Relaxed structures from a DFT study of C on Cd's site in CdTe (F-43m)

They can include metastable forms and reference structures, such as a clean host or a free molecule. Learned potentials proposed many of the starting structures, and made any amorphous part.

A periodic cell (CCd63Te64, charge -1, net moment 1 μB), relaxed in r2SCAN+rVV10:
128
Lattice="-13.0339 0 13.0339 0 13.0339 13.0339 -13.0339 13.0339 0" pbc="T T T"
Cd -3.139 3.141 0.021
Cd -16.198 13.013 3.22
Te -11.401 11.444 4.838
Te -4.903 4.887 4.872
Te -8.166 8.16 4.867
Te -14.632 14.7 4.859
Cd -3.253 3.259 6.492
Cd -6.544 6.518 6.492
Cd -16.275 9.765 6.519
Cd -9.82 9.793 6.479
Cd -13.033 13.046 6.484
Te -8.163 4.886 8.132
Te -11.416 8.143 8.136
Te -4.907 8.14 8.126
Te -14.651 11.417 8.142
Te -8.168 11.399 8.126
Te -17.923 14.675 8.14
Te -11.405 14.669 8.142
Te -14.672 17.929 8.14
Cd -6.538 3.258 9.777
Cd -16.262 6.468 9.802
Cd -9.81 6.49 9.777
Cd -3.258 6.54 9.774
Cd -19.535 9.757 9.782
Cd -13.036 9.775 9.775
Cd -6.542 9.768 9.76
Cd -16.293 13.041 9.769
Cd -9.774 13.041 9.769
Cd -13.031 16.307 9.768
Cd -13.016 3.127 9.9
Cd -22.836 12.993 9.868
Te -11.379 4.843 11.442
Te -14.646 8.135 11.418
Te -8.164 8.129 11.395
Te -17.918 11.412 11.408
Te -11.401 11.405 11.405
Te -4.904 11.387 11.384
Te -21.201 14.694 11.429
Te -14.662 14.673 11.403
Te -8.145 14.666 11.408
Te -17.925 17.928 11.393
Te -11.411 17.944 11.402
Te -14.679 21.222 11.386
C -0.751 12.292 12.296
Cd -13.026 6.478 13.041
Cd -6.528 6.51 13.038
Cd -16.288 9.774 13.03
Cd -9.776 9.766 13.039
Cd -19.573 13.043 13.028
Cd -13.035 13.037 13.032
Cd -6.505 13.022 13.023
Cd -16.297 16.306 13.035
Cd -9.782 16.305 13.024
Cd -13.054 19.597 13.008
Cd -3.242 9.827 13.068
Cd -22.889 16.196 13.185
Te -14.557 24.61 14.431
Te -24.627 14.468 14.474
Te -11.428 21.232 14.63
Te -14.625 4.848 14.691
Te -17.924 8.145 14.657
Te -11.395 8.127 14.67
Te -21.218 11.443 14.663
Te -14.659 11.404 14.667
Te -8.143 11.401 14.664
Te -4.882 14.638 14.672
Te -17.921 14.666 14.661
Te -11.404 14.668 14.662
Te -21.178 17.902 14.674
Te -14.659 17.943 14.651
Te -8.158 17.942 14.655
Te -17.918 21.183 14.656
Cd -22.89 13.181 16.202
Cd -25.906 16.204 16.209
Cd -13.079 22.938 16.187
Cd -16.287 6.492 16.266
Cd -19.583 9.793 16.252
Cd -13.025 9.766 16.292
Cd -16.293 13.041 16.295
Cd -9.776 13.031 16.294
Cd -19.534 16.301 16.315
Cd -13.042 16.304 16.285
Cd -6.526 16.287 16.266
Cd -22.783 19.546 16.311
Cd -16.28 19.574 16.299
Cd -9.812 19.591 16.257
Cd -19.529 22.818 16.298
Te -14.668 8.132 17.908
Te -17.938 11.4 17.901
Te -11.399 11.397 17.929
Te -21.181 14.662 17.916
Te -14.653 14.662 17.925
Te -8.147 14.662 17.922
Te -24.421 17.908 17.922
Te -17.881 17.92 17.942
Te -11.411 17.939 17.91
Te -21.153 21.186 17.939
Te -14.627 21.225 17.883
Te -17.878 24.45 17.908
Cd -16.304 9.771 19.531
Cd -9.805 16.283 19.548
Cd -26.059 19.546 19.541
Cd -19.543 26.054 19.549
Cd -19.549 13.036 19.551
Cd -13.041 13.018 19.57
Cd -22.782 16.3 19.563
Cd -16.266 16.284 19.588
Cd -19.526 19.544 19.566
Cd -13.068 19.54 19.557
Cd -22.795 22.811 19.569
Te -14.679 11.385 21.173
Te -17.901 14.641 21.196
Te -11.391 14.628 21.195
Te -21.151 17.92 21.21
Te -14.607 17.852 21.249
Te -24.442 21.184 21.184
Te -17.881 21.157 21.205
Te -21.179 24.443 21.214
Cd -19.509 16.285 22.832
Cd -22.793 19.571 22.813
Cd -26.02 22.864 22.836
Cd -16.25 13.042 22.853
Te -17.852 17.857 24.492
Te -21.203 21.218 24.466
Te -14.513 14.383 24.604
Te -24.655 24.607 24.555
Cd -19.537 19.542 26.04
Cd -22.892 22.932 26.01

A periodic cell (CCd63Te64, charge +1, net moment 1 μB), relaxed in r2SCAN+rVV10 with forces of up to 0.13 eV/Å left:
128
Lattice="-13.0339 0 13.0339 0 13.0339 13.0339 -13.0339 13.0339 0" pbc="T T T"
Cd -9.846 9.845 0.017
Cd -3.188 3.179 0.053
Cd -3.2 0.018 3.198
Cd -0.054 3.18 3.187
Cd -13.019 9.844 3.186
Cd -9.864 12.986 3.172
Cd -6.527 3.27 3.268
Cd -9.776 6.525 3.258
Cd -3.265 6.532 3.271
Cd -6.516 9.778 3.263
Te -4.889 4.892 4.889
Te -8.148 8.151 4.887
Te -11.428 11.412 4.898
Te -14.666 14.647 4.905
Cd -9.767 3.269 6.509
Cd -3.268 3.269 6.526
Cd -6.517 6.526 6.518
Cd -9.774 9.776 6.518
Cd -3.259 9.778 6.519
Cd -13.04 13.032 6.557
Te -8.146 4.891 8.146
Te -11.414 8.145 8.139
Te -4.886 8.151 8.148
Te -14.679 11.389 8.148
Te -8.145 11.41 8.145
Te -17.927 14.653 8.141
Te -11.402 14.668 8.15
Te -14.66 17.927 8.147
Cd -9.836 0.018 9.836
Cd -12.983 3.179 9.847
Cd -6.509 3.268 9.767
Cd -9.768 6.531 9.767
Cd -3.258 6.525 9.776
Cd -13.033 9.778 9.777
Cd -6.518 9.776 9.774
Cd -16.292 13.036 9.777
Cd -9.778 13.033 9.777
Cd -13.037 16.292 9.778
Cd -0.011 9.842 9.851
Cd -3.172 12.985 9.862
Te -11.414 4.909 11.412
Te -14.675 8.149 11.394
Te -8.139 8.144 11.414
Te -17.92 11.389 11.39
Te -11.406 11.405 11.405
Te -4.898 11.412 11.427
Te -21.164 14.647 11.404
Te -14.664 14.663 11.404
Te -8.15 14.668 11.401
Te -17.921 17.927 11.408
Te -11.398 17.917 11.399
Te -14.647 21.178 11.421
C -13.035 0.019 13.035
Cd -9.85 3.18 12.98
Cd -13.036 6.56 13.034
Cd -16.291 9.778 13.037
Cd -9.778 9.778 13.031
Cd -3.187 9.844 13.018
Cd -19.511 13.032 13.029
Cd -13.034 13.036 13.034
Cd -6.559 13.031 13.04
Cd -16.291 16.292 13.03
Cd -9.778 16.292 13.038
Cd -13.034 19.516 13.036
Cd -19.554 19.543 13.056
Te -24.717 14.393 14.387
Te -14.407 24.702 14.408
Te -21.17 11.412 14.643
Te -21.238 17.857 14.633
Te -17.875 21.217 14.645
Te -11.419 21.178 14.648
Te -14.658 4.909 14.656
Te -17.927 8.147 14.659
Te -11.396 8.15 14.673
Te -14.662 11.405 14.663
Te -8.15 11.389 14.679
Te -4.907 14.648 14.665
Te -17.918 14.668 14.668
Te -11.404 14.663 14.664
Te -14.671 17.916 14.672
Te -8.147 17.928 14.659
Cd -13.037 9.778 16.292
Cd -16.29 13.033 16.291
Cd -9.778 13.036 16.292
Cd -19.576 16.28 16.29
Cd -13.03 16.291 16.292
Cd -22.816 19.52 16.286
Cd -16.3 19.55 16.3
Cd -19.544 22.791 16.297
Te -14.652 8.146 17.933
Te -17.922 11.411 17.925
Te -11.39 11.389 17.921
Te -21.241 14.62 17.861
Te -14.666 14.667 17.919
Te -8.142 14.653 17.927
Te -24.469 17.857 17.865
Te -17.924 17.897 17.923
Te -11.409 17.927 17.921
Te -21.183 21.154 17.919
Te -14.645 21.218 17.875
Te -17.879 24.444 17.878
Cd -13.029 13.03 19.512
Cd -22.812 16.279 19.527
Cd -26.044 19.543 19.55
Cd -16.298 22.791 19.542
Cd -19.551 13.054 19.551
Cd -16.291 16.279 19.574
Cd -19.551 19.528 19.551
Cd -13.056 19.544 19.554
Cd -22.803 22.792 19.559
Cd -19.551 26.041 19.55
Te -14.638 11.41 21.174
Te -17.861 14.62 21.241
Te -11.403 14.647 21.163
Te -21.179 17.897 21.179
Te -14.634 17.858 21.236
Te -24.454 21.217 21.228
Te -17.919 21.154 21.183
Te -21.223 24.445 21.224
Cd -19.527 16.279 22.811
Cd -22.8 19.549 22.804
Cd -16.287 19.519 22.815
Cd -19.559 22.791 22.805
Te -17.866 17.858 24.469
Te -21.226 21.217 24.46
Te -14.387 14.393 24.715
Te -24.693 24.703 24.697
Cd -19.545 19.545 26.049

A periodic cell (CCd63Te64, charge +2), relaxed in r2SCAN+rVV10:
128
Lattice="-13.0339 0 13.0339 0 13.0339 13.0339 -13.0339 13.0339 0" pbc="T T T"
Cd -3.324 3.291 0.218
Cd -9.827 9.824 0.178
Cd -9.823 12.877 3.22
Cd -0.215 3.277 3.307
Cd -3.284 6.554 3.278
Cd -6.503 9.757 3.294
Te -4.884 4.874 4.87
Te -8.166 8.147 4.889
Te -11.495 11.35 4.852
Te -14.728 14.562 4.87
Cd -3.256 3.248 6.494
Cd -9.741 3.296 6.46
Cd -6.498 6.53 6.484
Cd -3.309 9.747 6.49
Cd -9.807 9.786 6.498
Cd -13.032 13.025 6.525
Cd -9.814 16.26 6.547
Cd -6.547 13.032 6.566
Cd -13.05 19.555 6.571
Te -8.135 4.893 8.126
Te -11.428 8.138 8.137
Te -14.689 11.381 8.122
Te -17.927 14.647 8.127
Te -4.901 8.142 8.158
Te -8.17 11.377 8.168
Te -11.439 14.637 8.179
Te -14.698 17.915 8.159
Cd -9.743 0.114 9.733
Cd -12.942 3.284 9.748
Cd -6.466 3.303 9.73
Cd -9.732 6.565 9.731
Cd -16.326 6.488 9.838
Cd -3.262 6.54 9.8
Cd -19.582 9.76 9.834
Cd -13.058 9.782 9.761
Cd -6.503 9.786 9.802
Cd -0.19 9.824 9.815
Cd -3.185 12.885 9.845
Cd -16.276 13.034 9.751
Cd -9.804 13 9.799
Cd -13.079 16.285 9.791
Cd -6.547 16.257 9.808
Cd -9.818 19.543 9.811
Te -11.395 4.92 11.393
Te -8.139 8.136 11.431
Te -14.692 8.155 11.402
Te -17.906 11.396 11.388
Te -11.435 11.373 11.428
Te -8.184 14.639 11.434
Te -21.14 14.674 11.396
Te -14.694 14.652 11.425
Te -17.934 17.933 11.43
Te -11.44 17.902 11.428
Te -4.847 11.349 11.486
Te -14.731 21.217 11.493
C -12.525 0.497 12.524
Cd -9.768 3.268 12.941
Cd -13.004 6.593 12.997
Cd -13.054 13.028 13.044
Cd -6.53 13.02 13.02
Cd -19.473 13.062 13.007
Cd -13.055 19.552 13.036
Cd -6.574 19.561 13.043
Cd -16.308 9.778 13.054
Cd -9.773 9.779 13.051
Cd -16.294 16.309 13.054
Cd -9.804 16.287 13.068
Cd -19.627 19.482 13.079
Cd -16.321 22.797 13.28
Te -24.712 14.413 14.235
Te -14.645 4.964 14.644
Te -14.594 24.509 14.589
Te -17.945 8.139 14.657
Te -11.407 8.149 14.69
Te -21.106 11.43 14.65
Te -14.683 11.393 14.679
Te -8.127 11.379 14.681
Te -4.878 14.561 14.72
Te -17.922 14.673 14.69
Te -11.433 14.652 14.685
Te -21.265 17.833 14.713
Te -14.694 17.945 14.688
Te -8.167 17.918 14.685
Te -18.012 21.098 14.744
Te -11.499 21.207 14.717
Cd -9.85 6.479 16.325
Cd -13.067 9.769 16.3
Cd -16.307 13.018 16.298
Cd -9.768 13.024 16.264
Cd -19.597 16.219 16.339
Cd -13.061 16.308 16.285
Cd -6.511 16.279 16.276
Cd -9.807 19.571 16.29
Cd -13.27 22.8 16.302
Cd -16.298 25.842 16.289
Cd -16.36 19.498 16.358
Cd -19.615 22.755 16.359
Te -14.661 8.132 17.945
Te -17.949 11.426 17.943
Te -11.4 11.388 17.901
Te -21.29 14.588 17.901
Te -8.144 14.643 17.912
Te -14.697 14.674 17.914
Te -24.513 17.845 17.923
Te -11.434 17.93 17.926
Te -17.983 17.845 17.983
Te -21.259 21.123 17.978
Te -14.743 21.109 17.997
Te -17.995 24.371 17.985
Cd -13.022 13.054 19.462
Cd -9.848 9.752 19.577
Cd -6.566 13.016 19.584
Cd -16.34 16.22 19.595
Cd -19.592 19.517 19.583
Cd -13.075 19.498 19.607
Cd -16.364 22.756 19.603
Te -14.664 11.425 21.094
Te -11.41 14.669 21.131
Te -21.223 17.892 21.221
Te -14.716 17.852 21.248
Te -17.983 21.126 21.249
Te -21.24 24.406 21.23
Te -17.884 14.587 21.303
Te -24.515 21.233 21.289
Te -17.924 17.853 24.502
Te -21.292 21.237 24.505
Te -14.233 14.425 24.712
Te -24.686 24.861 24.676

A periodic cell (CCd63Te64, charge +2), relaxed in r2SCAN+rVV10:
128
Lattice="-13.0339 0 13.0339 0 13.0339 13.0339 -13.0339 13.0339 0" pbc="T T T"
Cd -3.294 3.277 0.103
C -0.524 0.501 0.516
Cd -9.949 12.913 3.092
Cd -6.556 9.767 3.232
Cd -3.274 0.099 3.289
Cd -6.569 3.274 3.299
Cd -0.099 3.288 3.276
Cd -3.301 6.57 3.273
Cd -12.788 9.607 3.375
Te -4.881 4.878 4.877
Te -8.154 8.111 4.861
Te -14.649 14.662 4.93
Te -11.407 11.416 4.95
Cd -6.512 6.516 6.511
Cd -16.213 9.734 6.507
Cd -9.724 9.746 6.525
Cd -19.459 13.007 6.481
Cd -9.755 3.233 6.555
Cd -3.27 3.304 6.556
Cd -13.05 13.036 6.599
Te -11.397 8.119 8.121
Te -4.862 8.152 8.112
Te -8.117 11.409 8.12
Te -17.88 14.637 8.147
Te -11.372 14.675 8.123
Te -14.622 17.943 8.128
Te -8.108 4.861 8.157
Te -14.645 11.36 8.173
Cd -3.359 12.8 9.636
Cd -9.735 6.532 9.734
Cd -6.533 9.728 9.736
Cd -9.787 13.003 9.74
Cd -6.503 16.215 9.737
Cd -3.228 6.552 9.756
Cd -13 9.734 9.789
Cd -16.278 13.001 9.794
Cd -19.514 16.265 9.784
Cd -13.014 16.295 9.755
Cd -12.885 3.106 9.934
Te -21.157 14.554 11.343
Te -14.579 21.221 11.346
Te -11.408 4.95 11.419
Te -14.674 8.116 11.38
Te -8.108 8.111 11.413
Te -17.927 11.366 11.39
Te -11.377 11.374 11.39
Te -4.957 11.402 11.415
Te -14.618 14.632 11.373
Te -8.167 14.645 11.367
Te -17.867 17.913 11.376
Te -11.388 17.924 11.372
Cd -9.528 3.432 12.759
Cd -3.11 9.921 12.89
Cd -16.293 9.755 13.017
Cd -9.726 9.781 13.01
Cd -13.009 13.008 13.018
Cd -6.597 13.05 13.041
Cd -16.245 16.267 12.986
Cd -9.792 16.278 13.001
Cd -13.05 19.529 13.001
Cd -6.48 19.467 13.009
Cd -19.416 19.596 13.026
Cd -13.035 6.597 13.063
Cd -19.526 12.998 13.054
Te -24.883 14.466 14.34
Te -14.362 24.856 14.464
Te -17.951 8.13 14.627
Te -21.232 11.352 14.587
Te -14.634 11.361 14.631
Te -17.866 14.627 14.622
Te -11.364 14.615 14.645
Te -21.086 17.908 14.639
Te -14.615 17.868 14.638
Te -8.153 17.889 14.639
Te -11.348 21.168 14.557
Te -17.723 21.268 14.593
Te -14.671 4.926 14.657
Te -11.359 8.164 14.658
Te -8.116 11.368 14.688
Te -4.931 14.649 14.672
Cd -9.731 6.507 16.23
Cd -16.255 19.497 16.237
Cd -19.463 22.765 16.239
Cd -12.995 9.79 16.291
Cd -16.261 12.988 16.257
Cd -9.754 13.009 16.305
Cd -19.499 16.211 16.27
Cd -12.983 16.246 16.272
Cd -9.795 19.525 16.264
Te -21.276 14.572 17.737
Te -24.388 17.857 17.827
Te -14.639 8.145 17.898
Te -17.917 11.376 17.876
Te -11.364 11.379 17.943
Te -14.627 14.615 17.885
Te -17.867 17.86 17.885
Te -11.375 17.869 17.924
Te -21.095 21.126 17.855
Te -14.612 21.112 17.897
Te -17.816 24.389 17.87
Te -8.126 14.621 17.952
Cd -19.581 13.028 19.444
Cd -13.001 6.478 19.465
Cd -16.262 9.796 19.528
Cd -12.996 13.043 19.541
Cd -22.762 16.231 19.474
Cd -16.212 16.262 19.524
Cd -19.497 19.497 19.509
Cd -22.716 22.764 19.495
Cd -13.015 19.441 19.597
Te -17.882 14.614 21.129
Te -21.127 17.84 21.109
Te -24.36 21.107 21.082
Te -17.842 21.101 21.132
Te -21.069 24.367 21.118
Te -14.56 11.345 21.181
Te -11.342 14.58 21.232
Te -14.57 17.738 21.288
Cd -22.765 19.48 22.732
Cd -16.234 19.472 22.774
Cd -19.48 22.726 22.769
Cd -25.836 22.788 22.792
Cd -22.794 25.837 22.794
Te -17.869 17.822 24.394
Te -21.112 21.075 24.367
Te -24.505 24.501 24.507
Te -14.471 14.352 24.872
Cd -22.784 22.796 25.84

A periodic cell (CCd26Te27, charge +2), relaxed in r2SCAN+rVV10 with forces of up to 0.11 eV/Å left:
54
Lattice="9.7754 0 -9.7754 0 9.7754 -9.7754 9.7754 9.7754 0" pbc="T T T"
Te 11.115 10.973 -18.224
Te 18.314 18.149 -18.158
Te 14.656 14.726 -17.994
Te 14.562 11.461 -14.783
Te 17.852 14.726 -14.764
Te 11.334 14.724 -14.691
Te 14.642 17.991 -14.736
Te 11.427 8.103 -14.642
Te 8.202 11.355 -14.593
Cd 16.244 9.907 -13.104
Cd 19.371 13.023 -13.068
Cd 12.964 13.072 -13.104
Cd 16.25 16.358 -13.097
Cd 9.827 9.708 -12.965
Cd 6.527 13.031 -13.04
Te 11.329 4.836 -11.48
Te 14.685 8.172 -11.468
Te 14.574 14.733 -11.499
Te 8.148 8.082 -11.421
Te 4.975 11.35 -11.367
Te 17.938 11.317 -11.404
Te 11.446 11.384 -11.429
Te 8.188 14.584 -11.383
Te 11.176 18.175 -11.015
Cd 16.277 13.033 -9.98
Cd 9.785 6.478 -9.787
Cd 13.031 9.723 -9.803
Cd 9.796 12.926 -9.772
Cd 3.265 6.478 -9.699
Cd 6.593 9.694 -9.739
C 0.4 9.309 -9.372
Te 14.664 11.415 -8.262
Te 8.099 4.833 -8.241
Te 11.381 8.126 -8.193
Te 11.402 14.58 -8.165
Te 4.915 8.094 -8.142
Te 8.135 11.378 -8.131
Cd 13.005 6.551 -6.55
Cd 6.477 13.065 -6.602
Cd 6.504 0.203 -6.522
Cd 9.612 3.298 -6.486
Cd 0.105 6.474 -6.51
Cd 6.558 6.453 -6.499
Cd 3.252 9.676 -6.539
Cd 9.763 9.722 -6.548
Cd 13.058 12.967 -6.521
Te 4.893 4.83 -4.902
Te 8.104 8.17 -4.886
Te 11.31 11.415 -4.92
Cd 3.321 0.219 -3.352
Cd 3.297 6.458 -3.241
Cd 9.659 6.571 -3.201
Cd 3.335 3.335 -0.2
Cd 6.573 6.551 -0.143

A periodic cell (CCd26Te27, charge -1, net moment 1 μB), relaxed in r2SCAN+rVV10 with forces of up to 0.16 eV/Å left:
54
Lattice="9.7754 0 -9.7754 0 9.7754 -9.7754 9.7754 9.7754 0" pbc="T T T"
Cd 16.375 16.335 -19.498
Te 11.129 11.235 -18.174
Te 14.667 14.606 -17.973
Te 18.024 18.096 -18.024
Cd 12.928 9.83 -16.423
Cd 19.501 16.343 -16.361
Cd 16.278 13.037 -16.263
Cd 13.066 16.258 -16.317
Cd 16.321 19.534 -16.321
Te 11.397 8.151 -14.693
Te 14.678 11.315 -14.673
Te 8.144 11.417 -14.673
Te 11.414 14.603 -14.72
Te 17.977 14.61 -14.653
Te 14.7 17.882 -14.695
Cd 13.078 13.026 -13.073
Cd 16.323 16.262 -13.053
Cd 13.04 6.557 -13.033
Cd 9.781 9.795 -13.046
Cd 9.956 16.348 -12.998
Cd 13.023 19.409 -13.003
Cd 16.422 9.822 -12.917
Te 4.888 11.379 -11.45
Te 11.418 4.885 -11.404
Te 8.153 8.141 -11.414
Te 14.691 8.146 -11.386
Te 11.415 11.413 -11.414
Te 14.71 14.614 -11.411
Te 8.189 14.701 -11.429
Te 11.313 18.065 -11.293
Te 18.139 11.269 -11.126
Cd 13.011 16.352 -9.927
Cd 6.58 3.222 -9.775
Cd 9.783 6.522 -9.773
Cd 6.514 9.793 -9.779
Cd 13.04 9.79 -9.771
Cd 3.206 12.937 -9.775
Cd 9.783 13.066 -9.773
C 9.478 0.179 -9.524
Te 4.862 8.14 -8.176
Te 11.427 14.703 -8.176
Te 8.133 4.919 -8.127
Te 11.414 8.139 -8.137
Te 8.155 11.405 -8.146
Te 14.655 11.416 -8.131
Cd 9.8 3.202 -6.609
Cd 3.231 3.293 -6.514
Cd 6.51 6.586 -6.496
Cd 9.779 9.791 -6.493
Te 4.888 4.899 -4.886
Te 11.447 11.373 -4.866
Te 8.186 8.134 -4.843
Cd 6.537 3.294 -3.242
Cd 9.786 12.945 -3.188

A periodic cell (CCd26Te27, charge +2), relaxed in HSE06:
54
Lattice="9.7754 0 -9.7754 0 9.7754 -9.7754 9.7754 9.7754 0" pbc="T T T"
Te 11.073 11.079 -18.246
Te 18.231 18.234 -18.239
Te 14.665 14.656 -17.953
Cd 16.276 13.047 -16.277
Cd 13.047 16.279 -16.28
Te 14.662 11.364 -14.663
Te 11.376 14.662 -14.654
Te 17.948 14.66 -14.671
Te 14.663 17.94 -14.665
Te 11.394 8.155 -14.644
Te 8.159 11.389 -14.631
Cd 9.779 9.775 -12.982
Cd 13.05 13.047 -13.046
Cd 16.28 16.281 -13.043
Te 11.393 4.908 -11.392
Te 8.13 8.127 -11.418
Te 14.646 8.155 -11.398
Te 4.916 11.388 -11.385
Te 11.414 11.411 -11.416
Te 8.16 14.637 -11.391
Te 14.66 14.655 -11.374
Te 18.25 11.076 -11.081
Te 11.095 18.235 -11.088
Cd 9.775 6.575 -9.774
Cd 6.57 9.775 -9.767
Cd 12.983 9.772 -9.782
Cd 9.776 12.99 -9.774
C 9.774 19.524 -9.776
Cd 6.542 3.235 -9.688
Cd 3.233 6.548 -9.695
Te 8.156 4.909 -8.158
Te 4.905 8.157 -8.152
Te 14.632 11.385 -8.166
Te 11.391 14.634 -8.158
Te 11.418 8.126 -8.133
Te 8.136 11.411 -8.133
Cd 3.214 9.718 -6.557
Cd 9.772 9.772 -6.566
Cd 6.529 0.101 -6.528
Cd 3.272 3.277 -6.51
Cd 9.684 3.25 -6.526
Cd 6.507 6.519 -6.503
Cd 0.075 6.554 -6.549
Te 4.887 4.882 -4.886
Te 8.156 8.152 -4.905
Te 11.391 11.387 -4.921
Cd 6.509 3.279 -3.26
Cd 3.27 6.519 -3.267
Cd 3.252 0.102 -3.249
Cd 0.093 3.247 -3.246
Cd 9.709 6.562 -3.214
Cd 6.564 9.718 -3.215
Cd 3.233 3.236 -0.083
Cd 6.549 6.552 -0.072

A periodic cell (CCd26Te27, charge +1, net moment 1 μB), relaxed in HSE06:
54
Lattice="9.7754 0 -9.7754 0 9.7754 -9.7754 9.7754 9.7754 0" pbc="T T T"
Te 11.105 11.13 -18.222
Te 18.161 18.196 -18.145
Te 14.66 14.645 -17.946
Cd 9.786 6.582 -16.332
Cd 16.279 13.051 -16.261
Cd 13.049 16.278 -16.277
Te 11.394 8.159 -14.652
Te 14.669 11.351 -14.657
Te 11.382 14.645 -14.665
Te 14.671 17.926 -14.655
Te 8.148 11.401 -14.641
Te 17.959 14.648 -14.646
Cd 13.054 6.545 -13.034
Cd 9.785 9.796 -12.997
Cd 13.067 13.051 -13.046
Cd 16.296 16.279 -13.029
Cd 9.79 16.359 -12.972
Te 11.404 4.915 -11.393
Te 8.14 8.147 -11.408
Te 14.669 8.159 -11.38
Te 4.91 11.402 -11.4
Te 11.419 11.423 -11.405
Te 14.68 14.647 -11.365
Te 8.167 14.679 -11.386
Te 11.186 18.196 -11.16
Te 18.229 11.139 -11.094
Cd 3.222 6.581 -9.761
Cd 9.782 6.572 -9.768
Cd 16.351 6.582 -9.767
C 0.004 9.765 -9.771
Cd 6.554 9.798 -9.763
Cd 13.012 9.793 -9.768
Cd 9.783 13.031 -9.767
Cd 6.572 3.219 -9.706
Te 4.9 8.16 -8.153
Te 11.398 14.678 -8.151
Te 8.158 4.915 -8.144
Te 11.422 8.142 -8.127
Te 8.148 11.422 -8.129
Te 14.653 11.399 -8.136
Cd 9.721 3.222 -6.556
Cd 3.195 9.752 -6.579
Cd 6.553 0.031 -6.537
Cd 3.264 3.298 -6.511
Cd 6.518 6.546 -6.495
Cd 9.784 9.792 -6.535
Te 4.894 4.9 -4.881
Te 8.173 8.157 -4.878
Te 11.416 11.399 -4.894
Cd 3.24 0.031 -3.221
Cd 0.066 3.22 -3.203
Cd 6.527 3.299 -3.247
Cd 6.598 9.755 -3.178
Cd 3.216 3.221 -0.053

A periodic cell (CCd26Te27), relaxed in HSE06 with forces of up to 0.12 eV/Å left:
54
Lattice="9.7754 0 -9.7754 0 9.7754 -9.7754 9.7754 9.7754 0" pbc="T T T"
Cd 16.357 16.367 -19.491
Te 11.131 11.186 -18.2
Te 18.079 18.145 -18.053
Te 14.648 14.64 -17.944
Cd 12.95 9.802 -16.375
Cd 9.74 6.589 -16.327
Cd 6.546 9.764 -16.309
Cd 16.272 13.061 -16.258
Cd 13.051 16.275 -16.275
Te 11.397 8.162 -14.663
Te 14.669 11.355 -14.658
Te 11.383 14.637 -14.681
Te 14.67 17.917 -14.654
Te 8.141 11.403 -14.648
Te 17.953 14.642 -14.633
Cd 13.069 13.06 -13.055
Cd 13.059 6.554 -13.033
Cd 3.247 9.767 -12.999
Cd 9.785 9.798 -13.013
Cd 6.542 13.079 -13.008
Cd 16.294 16.28 -13.031
Cd 9.845 16.369 -12.967
Cd 16.393 9.806 -12.933
Te 11.406 4.911 -11.398
Te 8.141 8.15 -11.408
Te 14.686 8.159 -11.377
Te 4.904 11.406 -11.403
Te 11.421 11.424 -11.407
Te 14.691 14.642 -11.373
Te 8.175 14.703 -11.379
Te 11.282 18.147 -11.241
Te 18.205 11.196 -11.114
Cd 3.225 6.588 -9.807
Cd 9.781 6.558 -9.768
Cd 6.537 9.798 -9.763
Cd 13.025 9.788 -9.772
Cd 9.782 13.04 -9.768
C 9.775 19.498 -9.776
Cd 6.586 3.206 -9.749
Te 4.889 8.162 -8.15
Te 11.392 14.698 -8.157
Te 8.151 4.91 -8.143
Te 11.421 8.143 -8.128
Te 8.145 11.424 -8.127
Te 14.659 11.398 -8.136
Cd 9.753 3.204 -6.577
Cd 3.246 3.292 -6.528
Cd 6.521 6.555 -6.49
Cd 9.78 9.791 -6.521
Te 4.892 4.892 -4.884
Te 8.177 8.158 -4.861
Te 11.416 11.399 -4.886
Cd 0.024 3.204 -3.184
Cd 3.198 3.208 -0.017

A periodic cell (CCd26Te27, charge -1, net moment 1 μB), relaxed in HSE06 with forces of up to 0.12 eV/Å left:
54
Lattice="9.7754 0 -9.7754 0 9.7754 -9.7754 9.7754 9.7754 0" pbc="T T T"
Cd 12.991 12.983 -19.393
Te 11.259 11.264 -18.069
Te 17.988 18.102 -18.129
Te 14.691 14.666 -17.877
Cd 9.724 6.654 -16.357
Cd 6.599 9.772 -16.288
Cd 12.989 9.943 -16.343
Cd 9.943 12.99 -16.336
Cd 16.344 13.088 -16.222
Cd 13.097 16.328 -16.233
Te 11.406 8.202 -14.685
Te 8.179 11.461 -14.662
Te 14.701 11.421 -14.628
Te 11.454 14.673 -14.633
Te 18.018 14.666 -14.6
Te 14.737 17.941 -14.605
Cd 6.58 6.512 -12.985
Cd 12.983 6.539 -13.041
Cd 9.788 9.827 -13.03
Cd 16.341 9.806 -12.978
Cd 13.107 13.088 -12.985
Cd 9.829 16.345 -13.018
Cd 3.273 9.746 -12.948
Te 11.434 4.869 -11.35
Te 14.64 8.146 -11.41
Te 8.187 8.177 -11.366
Te 11.426 11.441 -11.386
Te 4.892 11.453 -11.375
Te 8.141 14.706 -11.411
Te 14.739 14.667 -11.321
Te 11.219 18.095 -11.316
Te 18.109 11.107 -11.192
Cd 3.218 6.647 -9.836
Cd 6.524 9.825 -9.761
Cd 13.047 9.8 -9.759
Cd 9.772 13.09 -9.777
Cd 6.633 3.178 -9.738
Cd 9.8 6.525 -9.741
Cd 16.289 6.563 -9.739
Te 11.394 14.732 -8.164
Te 8.195 4.873 -8.103
Te 11.439 8.149 -8.108
Te 4.875 8.198 -8.139
Te 8.169 11.437 -8.123
Te 14.67 11.406 -8.11
Cd 6.511 6.543 -6.546
Cd 9.789 9.798 -6.493
Cd 13.001 13.077 -6.534
Te 4.869 4.913 -4.899
Te 8.145 8.146 -4.891
Te 11.44 11.394 -4.864
Cd 6.513 3.3 -3.261
Cd 0.029 3.164 -3.133
C 9.149 9.097 -0.611
